Simulation summary

layered LiCoO2 in R-3m, rhombohedral, uniaxially strained by +1.5% along [0001] | DFT (LDA) | volume: 8 Å³/atom; vs experimental value: unstrained LiCoO2 (R-3m): volume = 8.06 Å³/atom (diffraction)
tetragonal ZrO2 | DFT (LDA) | computed band gap: 3.9 eV; vs experimental value: band gap = 5.8 eV (tetragonal)
Fe4 Ni5 Pt1 in P2/m, monoclinic, -4.5% equibiaxial strain in (100) | DFT-PBEsol | net magnetic moment: 1.4 μB/atom
O5 Sn1 W1 in Pm, monoclinic | PET-OMat-S (machine-learned potential) | lowest optical phonon at the zone centre (negative if imaginary): 50.47 cm⁻¹
Co1 Ni3 in R-3m, rhombohedral, +3% equibiaxial strain in (0001) | DFT-PBEsol | density of states within about 0.2 eV of the Fermi level: 1.348 states/eV per atom | mean Fermi velocity: 2.712 10⁵ m/s | spin polarisation near the Fermi level: -75.54 % | largest spin moment on one atom: 1.743 μB | energy relative to the unstrained cell: 27.03 meV/atom | mean in-plane stress, positive in tension: 12.53 GPa; vs experimental value: unstrained Co1 Ni3 (alloy, Fm-3m): ordered moment = 1.9 μB (for Co, neutron diffuse scattering)
Fe3 Mn2 Ni7 in Fmmm, orthorhombic | DFT-PBEsol | lattice constant a: 4.964 Å | lattice constant b: 6.999 Å | lattice constant c: 15.00 Å | density: 8.774 g/cm³ | mean distance to the nearest neighbour: 2.464 Å
Ag3 Au2 Ni3 Sn4 in P2/m, monoclinic | r²SCAN+rVV10 (remark: doubtful: it includes the strain energy of another functional's geometry) | formation energy: 0.0 eV/atom
Ag1 Ga1 Se1 Te1 in Cm, monoclinic, uniaxially strained by -1.6% along [001] | r²SCAN+rVV10 | computed band gap: 0.0 eV
Ga1 N4 Sc2 Y1 in R-3m, rhombohedral, ordered R-3m structure with 40% unlike-atom pairs | DFT-PBE | volume: 12 Å³/atom
Al1 Zr2 in I4/mcm, tetragonal, +0.5% equibiaxial strain in (001) | DFT-r2SCAN | strain normal to the (001) plane: -0.513 %
S8 V1 W1 Zr2, nanosheet | DFT-PBEsol (remark: not the ground state) | density of states within about 0.2 eV of the Fermi level: 0.578 states/eV per atom
Ag2 Ca1 Cl2 H2 in P4/mmm, tetragonal | PBE+D3(BJ) | lowest optical phonon at the zone centre (negative if imaginary): -831.5 cm⁻¹
Ga2 Li3 S6 Sc1, nanosheet, constrained to the Li3AlGa2S6 lattice | DFT-PBE | electron affinity: 4.3 eV
Ge1 N4 Si2 in P21/m, monoclinic, uniaxial [001] strain of +2.4%, laterally clamped | PBE0@PBE | computed band gap: 5.4 eV
chalcopyrite CuGaTe2 in I-42d | PET-OMAD-S (machine-learned potential) | formation energy: -0.2 eV/atom; vs experimental value: formation enthalpy = -0.4358 eV/atom
Ge2 Si3 in R-3m, rhombohedral, +3% equibiaxial strain in (11-20) | Tersoff (force field) | energy relative to the unstrained cell: 21.05 meV/atom | mean in-plane stress, positive in tension: 5.108 GPa
Pb2SnTiO6 in Pm | DFT-r2SCAN | mean electron effective mass: 0.61 m_e
B6 Ca1 in Pm-3m, cubic | WC | formation energy: -0.4 eV/atom; vs experimental value: formation enthalpy = -0.177 eV/atom (298 K)
Mg4 N4 V1 in P-43m, cubic | PET-OMat-S (machine-learned potential) | longitudinal speed of sound in a polycrystal: 8.651 km/s | transverse speed of sound in a polycrystal: 4.992 km/s | elastic Debye temperature: 712.5 K
B1 Ga2 In3 N6 in P3m1, trigonal, under an applied pressure of 7.5 GPa | DFT-PBE (remark: doubtful: the gap is so narrow that the bands may be inverted) | hole mass (harmonic mean over directions): 0.229 m_e
zincblende CdS in F-43m, cubic | DFT-HSE06 | computed smallest direct gap: 1.835 eV; vs experimental value: band gap = 2.4 eV (zincblende, 300 K, direct)
Hf1 Mo1 Pt8 in P-1, triclinic, uniaxially strained by +1.2% along [001] | vdW-DF | volume: 17 Å³/atom
Hf1 O4 Ti1 in Pmmm, orthorhombic, uniaxially strained by +1.5% along [010] | rSCAN | volume: 12 Å³/atom
ScCdSi in P-6m2 | DFT (LDA) | density of states within about 0.4 eV of the Fermi level: 0.458 states/eV per atom | highest zone-centre vibration of the computed cell: 315.0 cm⁻¹
Ge1 Sb2 Se1 Te3, nanosheet, biaxially strained in plane by -1.2% | DFT-PBEsol | hole mass (harmonic mean over directions): 0.248 m_e | energy relative to the unstrained cell: 2.682 meV/atom | mean in-plane stress, positive in tension: -1.531 N/m
Br3 Cl3 Cs2 Ti1 in R3m, rhombohedral, under an applied pressure of 4.5 GPa | GW (G₀W₀@PBE) | computed smallest direct gap: 3.534 eV
MoReS4 in P-6m2 | DFT-PBE | density of states within about 0.2 eV of the Fermi level: 0.574 states/eV per atom
NaCl-type CuO, under an applied pressure of 8 GPa | PET-MAD-S 1.6 (machine-learned potential) (remark: without LO-TO splitting) | highest zone-center phonon frequency: 409 cm-1; vs experimental value: CuO (monoclinic (tenorite), C2/c) at ambient pressure: highest zone-centre phonon = 625 cm⁻¹ (powder, 300 K, Raman spectroscopy)
B1 Cs1 Mo2 O8 in P-3m1, trigonal | DFT-r2SCAN | computed band gap: 3.8 eV
Ba1 O6 Pb1 Zr2 in Pmm2, orthorhombic, uniaxially strained by +1.6% along [001] | DFT-PBEsol | longest distance from Zr to its first shell of neighbours: 2.266 Å | mean transverse strain: -0.427 %
BaNi2AsBi in I4mm | DFT (LDA) | density of states within about 0.2 eV of the Fermi level: 0.725 states/eV per atom
O8 Ru3 W1 in C2/m, monoclinic | DFT-PBEsol | computed band gap: 0.0 eV